formula; symmetry; case; expt.; method; remark; result
Hf2PtSi2; Immm, no. 71; -; -; DFT-PBEsol; -; ΔEf -1.0 eV atom⁻¹
PdAuCu3In; P3m1, no. 156; -; -; DFT-HSE06; -; ΔEf -0.2 eV atom⁻¹
BaCdZn2; R3m, no. 160; -; -; r²SCAN+SOC; -; calculated band gap Eg 0.0 eV
fcc Au; -; ε_[110] = -1.2%, uniaxial; -; DFT (LDA); doubtful: the k-mesh, or the interpolation on it, may be too coarse; "energy difference ΔE with respect to the unstrained lattice 0.410 meV per atom; σ (uniaxial, tension positive) -1.214 GPa"
Hg2Zn3S2Te3; R3m, no. 160; ε_[1-100] = -3%, uniaxial; -; DFT-r2SCAN; -; "cell parameter along the c axis 52.77 Å; density ρ 6.373 g cm⁻³; average distance from each atom to its closest neighbor 2.511 Å; shortest Zn–neighbor distance in the first coordination shell 2.309 Å; maximum first-shell Zn–neighbour separation r_max 2.634 Å; average transverse strain 0.995 %"
CO2; R-3m, no. 166; under 1.5 GPa pressure; -; r²SCAN+rVV10; -; calculated lowest direct band-gap energy E_dir 8.064 eV
KBaP; F-43m; +2.4% biaxial strain in the (110) plane, other dimensions held; -; DFT-HSE06; -; average electron effective mass 0.26 m_e
Si2C3; Imma, no. 74; biaxial ε∥ = +0.8%, (010) plane; -; rVV10; -; "energy difference ΔE with respect to the unstrained lattice 2.479 meV per atom; mean in-plane stress σ∥ (positive = tensile) 4.364 GPa"
alpha-NbO2; -; biaxial ε∥ = +1%, (001) plane; "unstrained NbO2 (I41/a): a = 13.696, c = 5.981 Å (diffraction); unstrained NbO2 (tetragonal, I41/a): density = 5.9 g/cm³ (theoretical density)"; DFT-HSE06; -; "unit-cell parameter a 13.85 Å; cell parameter along the c axis 5.890 Å; density ρ 5.877 g cm⁻³; average distance from each atom to its closest neighbor 1.956 Å; shortest Nb–neighbor distance in the first coordination shell 1.922 Å; maximum first-shell Nb–neighbour separation r_max 2.164 Å"
TiWRu2Si4; P2/m, no. 10; -; -; DFT-PBEsol; -; cell volume per atom 14 Å^3/atom
W6Mo3Cr3C7N5; P1, no. 1; biaxial ε∥ = -0.5%, (001) plane; -; DFT-HSE06; -; calculated band gap Eg 0.0 eV
Pb2MnNSb; P4/mmm, no. 123; -; -; DFT-PBEsol; not the ground state; cell volume per atom 22 Å^3/atom